{"compound": "Sr2SnNbO6", "space_group": "P4/mmm", "method": "DFT (PBE)", "volume [Å³ per atom]": 13.9}
{"compound": "Mn2PtZn", "space_group": "P4mm", "method": "DFT (PBE)", "remark": "not the ground state", "magnetic moment [μB per atom]": 1.65}
{"compound": "WReS2Te2", "space_group": "P3m1", "method": "rVV10", "volume [Å³ per atom]": 21.9}
{"compound": "HfNbTi2O8", "space_group": "Pmmm, orthorhombic", "system": "-3.6% biaxial strain in (001), no Poisson relaxation", "method": "optB88-vdW", "density of states within about 0.4 eV of the Fermi level [states/eV per atom]": 0.354}
{"compound": "NiPd", "space_group": "P-6m2, hexagonal", "method": "DFT (PBEsol)", "bulk modulus [GPa]": 206}
{"compound": "cubic nickelous oxide", "method": "PBE+U", "remark": "not the ground state", "Poisson's ratio (Hill average)": 0.272, "longitudinal speed of sound in a polycrystal [km/s]": 6.950, "transverse speed of sound in a polycrystal [km/s]": 3.889, "elastic Debye temperature [K]": 606.6, "experiment": "Poisson's ratio = 0.28 (single crystal, 298 K), longitudinal speed of sound = 6.6 km/s (293 K), transverse speed of sound = 3.68 km/s (293 K), Debye temperature = 595 K (NaCl structure, calorimetric)"}
{"compound": "WC-type niobium(III) nitride", "system": "constrained to the WN lattice", "method": "PET-OMAD-S (machine-learned potential)", "elastic constant C44 [GPa]": 220.7}
{"compound": "HfZr2TiO8", "space_group": "C222, orthorhombic", "system": "+3.6% biaxial strain in (001), no Poisson relaxation", "method": "DFT (PBEsol)", "mean distance to the nearest neighbour [Å]": 2.053, "shortest distance from O to its first shell of neighbours [Å]": 2.006, "longest distance from O to its first shell of neighbours [Å]": 2.205}
{"compound": "TaCoNi2Al2", "space_group": "Amm2, orthorhombic", "method": "MACE-MPA-0 (machine-learned potential)", "remark": "doubtful: it relaxed to a cell whose proportions differ from the given one's by over 8%", "volume [Å³ per atom]": 12.9}
{"compound": "zirconium(IV) oxide (ZrO2)", "space_group": "Pbca, orthorhombic", "method": "HSEsol", "theoretical smallest direct gap [eV]": 5.322, "experiment": "ZrO2 (monoclinic, P21/c): smallest direct gap = 5.3 eV (electron energy loss spectroscopy)"}
{"compound": "Li3As", "space_group": "Pm-3m", "method": "SCAN", "theoretical band gap [eV]": 0.00}
{"compound": "Ruddlesden–Popper Sr2FeO3F", "method": "r2SCAN meta-GGA", "largest spin moment on one atom [μB]": 3.935}